calcite CaCO3; r2SCAN+rVV10; volume 12.1 Å³ per atom [measured: volume = 12.26 Å³/atom (diffraction)]